According to PBEsol, Ni2CuAl3 in P-3m1 has a c33 of 322.0 GPa, a c44 of 65.98 GPa, a ν_H of 0.298, a v_L (polycrystal) of 6.593 km s⁻¹, a transverse sound velocity v_t of the polycrystalline aggregate of 3.536 km s⁻¹ and a Debye characteristic temperature from elastic data of 512.9 K.
According to PET-OMAD-S (machine-learned potential), TiSi4TaC6 in P3m1, No. 156 (+1.2% equibiaxial strain in (10-10)) has an atomic volume of 11.6 Å^3/atom.
According to rVV10, RuO2 in P42/mnm, No. 136 has an atomic volume of 10.9 Å^3/atom. In experiments on it, the volume is 10.46 Å³/atom (diffraction).
At the PBEsol level, Sr3Ca2Bi2O2 in P-4m2, No. 115 shows an atomic volume of 26.3 Å^3/atom.
At the PBEsol level, SrLaCu in Cmcm, No. 63 shows a frequency of the lowest Γ-point optical mode (negative values denote imaginary frequencies) of 43.89 1/cm.
At the LDA level, MgGeO3 in P21/m shows a frequency of the lowest Γ-point optical mode (negative values denote imaginary frequencies) of 89.52 1/cm.
At the r²SCAN level, Ca4PSbO in I4mm shows a m_h* (harmonic average over directions) of 0.371 m_0.
According to TPSSh, HgZnCdSe3 in Cc, No. 9 (+2% [010] uniaxial strain, lateral dimensions fixed) has a calculated band gap of 0.89 eV.
According to r²SCAN, paramontroseite VO2 (+5.4% shear deformation between [001] and [100]) has a frequency of the lowest Γ-point optical mode (negative values denote imaginary frequencies) of 60.21 1/cm.
According to r2SCAN+D4+SOC, CsAcTe2 in P63/mmc, No. 194 has a calculated band gap of 2.00 eV.
According to GFN1-xTB (tight binding), tungstenite (WS2) in P63/mmc, No. 194 (+3.38% shear deformation between [11-20] and [0001]) (remark: doubtful: it relaxed to a cell whose proportions differ from the given one's by over 8%) has a frequency of the lowest Γ-point optical mode (negative values denote imaginary frequencies) of 21.17 1/cm.
According to HSE06, MgO2 in Pnnm, No. 58 has a D_calc of 3.257 g cm⁻³, an average nearest-neighbor distance of 1.659 Å, a unit-cell parameter a of 3.815 Å, a unit cell dimension b of 4.825 Å, a cell length c of 3.119 Å and an average Mg-site bond length (8 nearest neighbors) of 2.287 Å. In the lab, MgO2 (Pa-3) shows a density of 3.3 g/cm³.